How well do first-principles methods describe C4H4Ag2O4S (P21/c)?

Volume. Calculations give 10.75 Å³/atom with r2SCAN+rVV10. Measurements give 11.30 Å³/atom (296 K, diffraction).